- InGa2Al3P6 (C2), (100)-oriented surface, 11.7 Å thick film: DFT-LDA calculated band gap 1.20 eV
- YAgS2 (P2/m): HSE calculated band gap 2.98 eV
- beta-Y2NCl3: HSE calculated band gap 3.11 eV
- Ta2Ag (P-1): HSE calculated band gap 0.00 eV
- LaScNi2Si2 (P-3m1), (11-20)-oriented surface, 6.2 Å thick film: r²SCAN calculated band gap 0.00 eV
- Ti4Ru8Sn3Ge (Pm-3m): HSE calculated band gap 0.73 eV
- SnGe2SiTe2S6 (P1): HSE calculated band gap 2.30 eV
- Ba3Si2As4 (C2/c), (001)-oriented surface, 6.5 Å thick film: GGA-PBEsol (remark: doubtful: this method may have relaxed the cell to another structure than the given one) calculated band gap 0.51 eV
- SnSSe (P2/m), sheet, 1 layer: HSE06+D3 calculated band gap 1.81 eV; vs measured: SnSSe (alloy, P-3m1): band gap 1.59 eV (nanostructure, diffuse reflectance)
- MgCd2STe2 (Imm2), (010)-oriented surface, 13.2 Å thick film: HISS calculated band gap 2.60 eV
- Hf11TiN16 (Pm): evGW@r²SCAN calculated band gap 1.79 eV
- Ti4RuAlN2 (P-6m2), (11-20)-oriented surface, 4.4 Å thick film: GGA-PBEsol calculated band gap 0.00 eV
- ScPd (Cmcm), (110)-oriented surface, 9.4 Å thick film: DFT-LDA calculated band gap 0.00 eV; vs measured: bulk ScPd (CsCl type, Pm-3m): band gap 0 eV (a metal, no gap)
- Ba3Sc2Bi4 (C2/m), (010)-oriented surface, 4.9 Å thick film: HSE calculated band gap 1.31 eV
- InSbSeTe2 (R-3m), sheet, 2 layers: HSEsol calculated band gap 0.84 eV
- Rb2K2CdP2 (R-3m), (11-20)-oriented surface, 8.7 Å thick film: GGA-PBEsol calculated band gap 0.36 eV
- Nb2WMoC4 (P3m1), (11-20)-oriented surface, 5.9 Å thick film: HISS calculated band gap 0.00 eV
- K2AuIBr4 (C2/m): r²SCAN calculated band gap 0.61 eV
- In3Al2Sb5 (R3m), (11-20)-oriented surface, 9.0 Å thick film: HSE calculated band gap 1.33 eV
- La2Pd2Ge (P4/mbm), (100) surface, 11.3 Å film: r²SCAN+D3(BJ)-ATM calculated band gap 0.00 eV
- Ba2SrIn2P4 (C2/m): r²SCAN0 calculated band gap 1.95 eV
- Sc3Au2Al3Zn (Cm): HISS+SOC calculated band gap 0.00 eV
- Y3PdAl3Si2, film with its surfaces parallel to the (10-10) planes, film thickness ~12 Å, plane indexed on the ordered lattice, La replacing the outermost Y atoms: HISS calculated band gap 0.00 eV
- Au4In2Sb (R-3m), (10-11) surface, 9.3 Å film: HSE calculated band gap 0.00 eV